- Sr5Ta4O15 in P-3m1: HSE06 calculated smallest valence-to-conduction band separation at the same k-point 4.51 eV [expt.: band gap = 4.75 eV (powder)]